Simulation summary

| Formula | Symmetry | Case | observed | Theory | Remark | Result |
|---|---|---|---|---|---|---|
| rhombohedral BN | - | isolated sheet, 3L | - | LDA | - | cleaving energy 0.16 J/m2 |
| CaZnF$_4$ | I4$_1$/a | neutral vacant fluorine site, 24-atom simulation cell | - | PBEsol | - | total spin magnetic moment of the cell 1 μB; largest local spin magnetic moment μ$_{spin}$ 0.267 μB |
| InGa$_3$Se$_3$S | P3m1 | cadmium substituting for gallium (site 1 of 3), 8.33% Cd-doped | - | PBE+D3(BJ) | doubtful: the moment doesn't fit the electron count, so bands are partly filled on this k-mesh | total spin magnetic moment of the cell 0.557 μB; largest local spin magnetic moment μ$_{spin}$ 0.041 μB |
| ZrPdSn | F$\bar{4}$3m | - | volume 21.05 Å³/atom (diffraction) | PBEsol | - | volume 20.9 Å³/atom |